Crystal  Symmetry  Method  Result  experiment
LiTa(BO3)2  R-3, #148  r²SCAN+U  calculated least direct gap 4.59 eV  -
LiAgZnSiO4  Pc, #7  DFT-HSE06  calculated least direct gap 3.70 eV; calculated band gap with spin-orbit coupling 3.08 eV  -
double perovskite Ca2LuSbO6  -  DFT-HSE06  calculated least direct gap 5.85 eV; calculated band gap with spin-orbit coupling 5.64 eV  -
MgNb4O10  P1, #1  DFT-HSE06  calculated least direct gap 1.32 eV  -
CuAl2Sn2As5  C2  DFT-HSE06  calculated least direct gap 0.94 eV; calculated band gap with spin-orbit coupling 0.87 eV  -
Rb2BaSn2O6  I4/mmm, #139  DFT-r2SCAN  calculated least direct gap 1.05 eV  -
La2YAlO6  Cmc21, #36  DFT-HSE06  calculated least direct gap 5.64 eV  -
Cr2HfO8  P-1, #2  DFT-HSE06  calculated least direct gap 3.34 eV  -
BFO (BiFeO3)  Pcca, #54  DFT-HSE06  calculated least direct gap 3.41 eV; density 7.20 g/cm³; energy above competing phases 4 meV/atom  BiFeO3 (perovskite, R3c): density = 8.331 g/cm³ (from unit-cell volume)
K2BiNbO6  Fm-3m, #225  DFT-HSE06  calculated least direct gap 1.98 eV; calculated band gap with spin-orbit coupling 2.00 eV  -
Na2HgGeS4  I-4  DFT-HSE06  calculated least direct gap 2.94 eV; calculated band gap with spin-orbit coupling 2.94 eV  -
AgSbTeO6  P-31c, #163  DFT-HSE06  calculated least direct gap 1.90 eV; calculated band gap with spin-orbit coupling 1.85 eV  -
CsKLi4Se2S  C2/m  DFT-HSE06  calculated least direct gap 3.32 eV; calculated band gap with spin-orbit coupling 3.18 eV; density 3.08 g/cm³; energy above competing phases 42 meV/atom  -
LiNbSeS  P63mc, #186  DFT-HSE06  calculated least direct gap 1.85 eV; calculated band gap with spin-orbit coupling 1.05 eV  -
MgInGaS4  P4122, #91  DFT-HSE06  calculated least direct gap 2.17 eV; calculated band gap with spin-orbit coupling 2.06 eV  -
chalcopyrite BeSiSb2  -  HSE06+D3  calculated least direct gap 1.24 eV; calculated band gap with spin-orbit coupling 0.63 eV; density 5.01 g/cm³; energy above competing phases 62 meV/atom  -
RuOsSi4  Cmce  DFT-HSE06  calculated least direct gap 1.45 eV; calculated band gap with spin-orbit coupling 1.37 eV  -
ZnAlTaO5  Cc  DFT-r2SCAN  calculated least direct gap 4.40 eV  -
cubic caesium antimonide  -  HSE06+D3  calculated least direct gap 1.76 eV; calculated band gap with spin-orbit coupling 1.46 eV; density 4.87 g/cm³; energy above competing phases 7 meV/atom  band gap = 1.6 eV (DO3), density = 4.4 g/cm³ (cubic); Cs3Sb (alloy, Fd-3m): band gap = 1.6 eV (300 K)
Bi3SbTe6  R-3m, #166  DFT-HSE06  calculated least direct gap 0.76 eV; calculated band gap with spin-orbit coupling 0.09 eV  -
Mo9O23F8  P1  r²SCAN+U+rVV10  calculated least direct gap 2.00 eV  -
Na2IrN  Cmcm  DFT-HSE06  calculated least direct gap 0.31 eV; calculated band gap with spin-orbit coupling 0.33 eV  -
ordered In0.25Ga0.75As0.75P0.25  Pmn21, #31  DFT-HSE06  calculated least direct gap 1.37 eV  -
chalcopyrite In0.5Ga0.5P  I-42d, #122  DFT-r2SCAN  calculated least direct gap 1.60 eV  In0.5Ga0.5P (alloy, F-43m): band gap = 1.85 eV (direct)